With r2SCAN, we obtain for Sr2ZrTiN4 (P4mm) a modulus of rigidity (Hill average) of 52.29 GPa, a VRH-averaged elastic modulus E of 137.3 GPa, a stiffness matrix element C11 of 174.7 GPa, a stiffness matrix element C12 of 137.0 GPa and a stiffness matrix element C13 of 77.62 GPa. Calculations on 27H-SiC with r²SCAN+D3(BJ)-ATM yield a V/N of 10 A^3/atom. Experimentally, SiC (R3m) has a volume of 10.36 Å³/atom (diffraction). Calculations on SrMg2Sb2O8 (R-3) (+0.75% biaxial strain in the (0001) plane) with PET-MAD-S 1.6 (machine-learned potential) yield a ΔE vs. the undeformed cell of 0.939 meV per atom and an average in-plane normal stress (+ tensile, − compressive) of 1.492 GPa. With MACE-MPA-0 (machine-learned potential), we obtain for AgCu5P (P4/mmm) (-1.2% biaxial strain in the (100) plane) a V/N of 14 A^3/atom. With HSE06, we obtain for SiGe (R3m) a formation energy from the elements of 0.0 eV atom⁻¹. Calculations on MoPtSe3Te (Cm) with rev-vdW-DF2 yield a formation energy from the elements of -0.2 eV atom⁻¹. Calculations on Dy2CuGa (P4/mmm) with HISS (remark: not the ground state) yield a calculated energy band gap of 0.0 eV. With MS-PBEl, we obtain for ZrTiPd2 (P4/mmm) (-1.5% biaxial strain in the (001) plane, other dimensions held) a density of electronic states g(E) within roughly 0.2 eV on either side of the Fermi level of 0.809 states/eV per atom, a mean magnitude of the group velocity on the Fermi surface of 4.156 10⁵ m/s, a ΔE vs. the undeformed cell of 8.542 meV per atom and an average in-plane normal stress (+ tensile, − compressive) of -5.237 GPa. With PBEsol, we obtain for BaCaAg2As2 (P-3m1) a B_0 of 57 GPa. Calculations on Ag4Ga4S6TeSe (P1) with HSE06 (remark: doubtful: it includes the strain energy of another functional's geometry) yield a formation energy from the elements of -0.6 eV atom⁻¹. Calculations on AuRh7 (Fm-3m) with HSE12 (remark: without LO-TO splitting) yield a highest-frequency Γ mode without LO–TO splitting of 244 1/cm. With HSE06, we obtain for Cs2AgBiCl6 double perovskite (-2.25% biaxial strain in the (001) plane, other dimensions held) a conduction-band effective mass of 0.37 m_e.